First-principles data

formula, symmetry, case, theory, remark, result, lab value
orthorhombic Pt2InP, #31, -, rev-vdW-DF2, -, DOS within ~0.2 eV of E_F 0.323 states/eV per atom, -
orthorhombic La3Sc, #44, -1.2% uniaxial deformation along [010], PBEsol, "doubtful: the average over energy may be far from the value at the Fermi level itself, and can even change the other way", DOS within ~0.2 eV of E_F 1.724 states/eV per atom, -
monoclinic SrTaNb2C6, #8, -, r2SCAN, -, DOS within ~0.2 eV of E_F 0.368 states/eV per atom, -
tetragonal Pr2MgSnO6, #123, -, PBEsol, -, DOS within ~0.2 eV of E_F 1.757 states/eV per atom; spin polarization around the Fermi energy 100 %; maximum site-projected spin moment 1.921 μB, -
trigonal HfSi3C2Ge2, #156, -, LDA, -, DOS within ~0.2 eV of E_F 0.343 states/eV per atom, -
cubic LaB6 (lanthanum hexaboride), #221, -, r2SCAN, -, DOS within ~0.2 eV of E_F 0.126 states/eV per atom, -
rhombohedral Pd2Co3, #166, -, PBEsol, -, DOS within ~0.2 eV of E_F 0.989 states/eV per atom; spin polarization around the Fermi energy -68.04 %; maximum site-projected spin moment 1.887 μB, -
diamond-cubic germanium, #227, -, WC, -, DOS within ~0.2 eV of E_F 0.021 states/eV per atom, -
InAlBi2, Pmmm, -, revTPSS, -, DOS within ~0.2 eV of E_F 0.443 states/eV per atom; mean Fermi speed 9.771 10⁵ m/s, -
orthorhombic MnCuAs (copper manganese arsenide), #25, -, PBEsol, -, DOS within ~0.2 eV of E_F 0.629 states/eV per atom; spin polarization around the Fermi energy 11.52 %; maximum site-projected spin moment 3.218 μB, "MnCuAs (Pnma): ordered moment = 4.3 μB (for Mn, give or take 0.2, at 6 K, by neutron diffraction, on a single crystal of Cu₀.₉₈Mn₀.₉₆As)"
GaAlNAs, P3m1, +4.5% shear strain between [0001] and [1-100], r²SCAN+D4, -, DOS within ~0.2 eV of E_F 0.122 states/eV per atom, -
tetragonal Fe3Mn, #123, -, LDA, -, DOS within ~0.2 eV of E_F 1.204 states/eV per atom; mean Fermi speed 2.536 10⁵ m/s; spin polarization around the Fermi energy 47.43 %; maximum site-projected spin moment 2.010 μB, -
orthorhombic ZrWN2, #44, -, PBE, doubtful, DOS within ~0.2 eV of E_F 0.040 states/eV per atom, -
CaFeO2, P4/mmm, on the lattice of CaCuO2, SCAN, -, DOS within ~0.2 eV of E_F 0.293 states/eV per atom; mean Fermi speed 3.908 10⁵ m/s; spin polarization around the Fermi energy -65.05 %; maximum site-projected spin moment 3.352 μB, -
monoclinic Ta2Nb2CN3, #8, -, LDA, -, DOS within ~0.2 eV of E_F 0.358 states/eV per atom, -
hexagonal TaWS4, #187, -, MS2, -, DOS within ~0.2 eV of E_F 0.381 states/eV per atom, -